First-principles data

GeLaRh, (11-20) thin film, about 8 Å thick (on the ordered crystal's own axes), with Si for the outermost Ge by DFT-PBEsol -> work function Φ 3.87 eV
W2SeTe3 (Pmc21), sheet, 2 layers by HSE12s (remark: doubtful) -> E_vac − E_VBM 4.64 eV
AgAlSTe (Cc, no. 9) by DFT-HSE06 -> compression modulus 53 GPa
As2MgSn2 (R-3m, no. 166) by rVV10 (remark: without LO-TO splitting) -> ω_max(Γ) 189 cm⁻¹
alpha-CNb2 (Pnma, no. 62), Cr at the Nb position (site 2 of 2), 1 in 16 by DFT-PBEsol -> length of lattice vector a 10.78 angstrom, cell length b 3.059 angstrom, c-axis lattice parameter 4.918 angstrom, doped-site bond distance d_avg, averaged over the 3 nearest neighbours 2.044 angstrom, per-atom volume change ΔV/V_0 -1.875 %
GaNi4Sc (F-43m, no. 216), Co at the Ni position, 1 in 16 by vdW-DF-cx -> DOS near E_F (about ±0.4 eV) 0.797 states/eV per atom
Cu2ZrF8 (I422) by SevenNet-l3i5 (machine-learned potential) -> formation energy from the elements -2.51 eV/atom
H2SSe3V2 (Pm, no. 6) by r2SCAN+D3(BJ) -> optical absorption threshold at 10 per micron 1.955 eV, reflectance R at λ = 589 nm 48.99 %, 589 nm refractive index 5.481, imaginary part of the refractive index at 589 nm 0.987, 193 nm refractive index 1.042, imaginary part of the refractive index at 193 nm 1.779
Fe2O7P2 (C2/m, no. 12), (010)-oriented surface, 4.0 Å film by DFT-PBEsol -> surface energy 0.59 J m⁻²
LaSbO4 (C2/c), (001) surface, 6.1 Å film by HISS -> E_vac − E_VBM 7.27 eV
SSe9Sn3Ti2 (Cm, no. 8) by rVV10 -> average spacing between neighboring layers 5.941 angstrom
Al3La12Mg (P4/mmm, no. 123) by DFT-r2SCAN -> DOS near E_F (about ±0.4 eV) 1.188 states/eV per atom
Sb2SnTi6 (P-62m, no. 189), (10-10)-oriented surface, 6.2 Å film by DFT-HSE06 (remark: doubtful: it includes the strain energy of another functional's geometry) -> surface energy 1.67 J m⁻²
SbScSe (P4/nmm, no. 129), (110)-oriented surface, 5.4 Å film by SCAN+rVV10 -> computed VBM–CBM gap 0.00 eV
B2La3Rh9Sb (P-3m1, no. 164), F at the B position, 1 in 4 by DFT-HSE06 (remark: doubtful: it includes the strain energy of another functional's geometry) -> substitution energy E_sub 1.39 eV
InTe (R-3m, no. 166), 2D slab, 3 layers by HSE06+D3 -> computed VBM–CBM gap 1.33 eV; vs experiment: InTe (P63/mmc): band gap = 1.8 eV (film, 2 layers, scanning tunnelling spectroscopy)
As5Sc6Se (C2/m, no. 12), (010)-oriented surface, 17.2 Å film by PET-MAD-S 1.6 (machine-learned potential) -> surface energy 1.59 J m⁻²
PtTa (P4/mmm, no. 123), (101)-oriented surface, 18.4 Å film by HSE12s (remark: doubtful: it includes the strain energy of another functional's geometry) -> surface energy 2.55 J m⁻²
AlMgZr (P-62m, no. 189), (10-10)-oriented surface, 6.8 Å film by DFT-r2SCAN -> mean nearest-neighbour distance 2.837 angstrom, geometric slab thickness excluding atomic radii 5.059 angstrom, min. internuclear distance 2.776 angstrom
AgFeSc2 (P4/mmm, no. 123), (110)-oriented surface, 6.6 Å film by DFT-r2SCAN (remark: doubtful) -> mean nearest-neighbour distance 2.691 angstrom, geometric slab thickness excluding atomic radii 4.491 angstrom, min. internuclear distance 2.510 angstrom
IrPt8 (I4/mmm, no. 139), (100)-oriented surface, 8.3 Å film by r2SCAN+SOC -> DOS near E_F (about ±0.2 eV) 1.601 states/eV per atom
CoRu3Si5W (P4mm, no. 99), (110)-oriented surface, 6.2 Å film by SG4 -> DOS near E_F (about ±0.2 eV) 0.631 states/eV per atom
BiSO3F (P21/m), (010) surface, 7.1 Å film by SevenNet-l3i5 (machine-learned potential) -> surface energy 0.23 J m⁻²
La6NO5 (C2/m, no. 12) by BEEF-vdW -> DOS near E_F (about ±0.4 eV) 0.483 states/eV per atom
Ag4GeSb3Te8 (R-3m, no. 166), neutral Ag-site vacancy (site 1 of 2), 32-atom cell by DFT-r2SCAN -> avg. 1NN radial relaxation around the defect (+ outward, − inward) 0.079 angstrom, maximum host-atom displacement 0.079 angstrom
Mo4NbRu2Ti (R-3m, no. 166), (11-20)-oriented surface, 6.6 Å film by r2SCAN+D3(BJ)-ATM (remark: doubtful: it includes the strain energy of another functional's geometry) -> surface energy 2.86 J m⁻²
Ta2W9Mo (P-3m1), (10-10) surface, 3.9 Å film by EAM (force field) -> surface energy 2.91 J m⁻²
orthorhombic Cu2S4SiZn, Fe at the Zn position, 1 in 4 by DFT-PBEsol -> computed largest energy gap near the Fermi level 0.272 eV, computed HOMO-LUMO energy gap ΔE_HL 0.272 eV; vs experiment: undoped Cu2S4SiZn (wurtz-stannite, Pmn21): band gap = 2.99 eV (indirect, E perpendicular to c, extrapolated to 0 K)
CoNi2 (I4_1/amd, no. 141) by DFT-PBEsol -> magnetic moment 1.00 μB per atom
InPt9Ti2 (P4/mmm, no. 123), neutral Ti-site vacancy, 24-atom cell, from the pure elements by DFT-r2SCAN -> formation energy 4.43 eV
MgAgAs-type LuPtSb, As at the Sb position, 1 in 8 by r2SCAN+SOC -> substitution energy E_sub 0.35 eV
Zr2AuB2 (Cmmm), (110) surface, 6.1 Å film by DFT-r2SCAN -> mean nearest-neighbour distance 2.112 angstrom, geometric slab thickness excluding atomic radii 5.214 angstrom, min. internuclear distance 1.671 angstrom